| Formula | Symmetry | Case | Method | Remark | Result | experimental value |
|---|---|---|---|---|---|---|
| SrBiS2F | P4/nmm | - | HSE06@PBE | doubtful: the k-points may have missed a band edge, or a crossing of bands | calculated band gap Eg 1.25 eV | optical gap 1.07 eV (at an unstated temperature, by optical absorption, on a powder) |
| 3R-MoSSe | R3m | sheet, 4 layers | PBE+D3(BJ) | - | energy of cleavage 0.66 J m-2 | - |
| TaMoS2Te2 | P-6m2 | neutral interstitial O atom, 24-atom cell | PBE+D3(BJ) | doubtful | electronic density of states near the Fermi level (within about 0.4 eV) 0.308 states/eV per atom | - |
| Ta2Mo2SSe7 | P3m1 | - | r2SCAN+D3(BJ) | - | electronic density of states near the Fermi level (within about 0.4 eV) 0.342 states/eV per atom | - |
| SiGe | Imm2 | (010) slab, 7.9 Å film, hydrogen-capped | PBE | - | ionization potential 4.61 eV | - |
| YTlBr4 | Cmmm | (010) slab, 10.5 Å film | PBEsol | - | surface energy 0.03 J m-2 | - |
| InCu3O2 | R-3m | - | SevenNet-0 (machine-learned potential) | doubtful: it relaxed to a cell whose proportions differ from the given one's by over 8% | atomic volume 14.7 Å^3/atom | - |
| SrCd2P2 | - | (0001) film, about 15 Å thick (on the ordered crystal's own axes) | HSE06@PBE | - | EA 3.24 eV | - |
| Li4Mg | C2/m | (100) slab, 20.5 Å film | r2SCAN | - | electron work function 3.07 eV | - |
| HfZr5N6 | P-6m2 | - | optB88-vdW | - | electronic density of states near the Fermi level (within about 0.4 eV) 0.274 states/eV per atom | - |
| Ti2CN | P-3m1 | - | r2SCAN | - | electronic density of states near the Fermi level (within about 0.2 eV) 0.371 states/eV per atom; average Fermi velocity 4.182 10⁵ m/s | - |
| GeSi3O8 | Cmmm | Al on the Si site (site 1 of 2), 1 in 6 | MACE-MPA-0+D3(BJ) (machine-learned potential) | - | substitution energy 0.49 eV | - |
| RuNiAl2 | P4/mmm | - | LDA | - | calculated band gap Eg 0.00 eV | - |
| PdPt5Ge3 | Amm2 | (010) slab, 5.9 Å film | PBEsol | - | electronic density of states near the Fermi level (within about 0.2 eV) 0.405 states/eV per atom | - |
| GeSi2N4 | P21/m | (010) slab, 5.9 Å film | LDA | - | calculated lowest direct bandgap 1.686 eV | - |
| CuAsS | - | (001) surface slab, about 11 Å thick | PBE | - | electronic density of states near the Fermi level (within about 0.2 eV) 0.422 states/eV per atom | - |